Computed values

| compound | symmetry | system | theory | formation energy [eV atom⁻¹] | observed |
|---|---|---|---|---|---|
| O3-NaCoO2 | - | - | r²SCAN+rVV10 | -1.6 | - |
| monoclinic Na2Ti6O13 | C2/m, No. 12 | - | DFT (r2SCAN) | -3.2 | formation enthalpy -6320 kJ/mol (powder, 298.15 K, hydrofluoric acid solution calorimetry) |
| Fe2GeSi | P4/mmm | - | DFT-PBEsol | -0.3 | - |
| NaTiO(BO3) | Pnma | - | DFT (r2SCAN) | -2.8 | - |
| monoclinic KFePO4 | P21/c, No. 14 | - | r²SCAN+U | -2.3 | - |
| elpasolite Rb2NaYF6 | Fm-3m | - | DFT (r2SCAN) | -3.6 | - |
| orthorhombic Sm2ZrS5 | Pnma, No. 62 | - | r²SCAN+rVV10 | -2.2 | - |
| cubic Zr32C31 | Pm-3m, No. 221 | spin-unpolarized | DFT (r2SCAN) | -1.0 | - |
| rhombohedral CaAl2P2 | R-3m, No. 166 | - | hybrid DFT (HSE06) | -0.9 | - |
| tetragonal perovskite TiSnO3 | P4mm, No. 99 | - | DFT (r2SCAN) | -2.5 | - |
| triclinic Ba24CrHf5O36 | P-1, No. 2 | - | DFT (r2SCAN) | -3.0 | - |
| Ag8Hg3Ge4MoTe8S8 | P1 | - | r²SCAN+rVV10 | -0.1 | - |
| hexagonal HfCuGe | P-62m, No. 189 | - | DFT (r2SCAN) | -0.5 | - |
| rhombohedral AgAsF6 | R-3, No. 148 | - | r²SCAN+rVV10 | -2.1 | - |
| Zr2TiN | R-3m | - | DFT (r2SCAN) | -0.9 | - |
| monoclinic Sc2Ti2O7 | C2/m, No. 12 | - | r²SCAN+rVV10 | -3.6 | - |
| orthorhombic Ni3(AsO4)2 | Cmce, No. 64 | - | r²SCAN+U | -1.4 | Ni3(AsO4)2 (phase not stated): formation enthalpy -1849.3 kJ/mol, or -1.4744 eV/atom (298.15 K) |
| monoclinic AgAsO3 | C2/c, No. 15 | - | DFT (r2SCAN) | -0.9 | - |
| tetragonal Sr8Al11SbO24Se2 | P-4, No. 81 | - | hybrid DFT (HSE06) | -2.9 | - |
| orthorhombic PdGa6 | Cmcm, No. 63 | - | DFT (r2SCAN) | -0.1 | - |
| tetradymite Bi14Te13S8 | - | - | HSE06+D3 | -0.3 | - |
| monoclinic La6Ir2O | P21/c, No. 14 | - | r²SCAN+rVV10 | -1.1 | - |
| trigonal ZrSn2O6 | P-31m, No. 162 | - | DFT (r2SCAN) | -2.4 | - |
| BiMg2VO6 | Cmcm | - | DFT (r2SCAN) | -2.5 | - |
| cubic Ti7SiN8 | Fm-3m, No. 225 | - | DFT (r2SCAN) | -1.7 | - |
| trigonal La3MgAl2 | P-3m1, No. 164 | - | DFT (r2SCAN) | -0.3 | - |
| tetragonal SrCu2As2 | I4/mmm, No. 139 | - | r²SCANh | -0.6 | - |
| monoclinic K2GeTe4 | P21/c, No. 14 | - | DFT (r2SCAN) | -0.7 | - |
| tetragonal ScMnPt2 | P4/mmm, No. 123 | - | DFT (r2SCAN) | -1.0 | - |
| Ti(CO3)2 | R-3 | - | r²SCAN+rVV10 | -2.0 | - |
| monoclinic CoCu47Sn16 | Cm, No. 8 | - | DFT-PBEsol | 0.0 | - |
| Tl2Cu2SnS4 | Ibam | - | r²SCAN+rVV10 | -0.4 | - |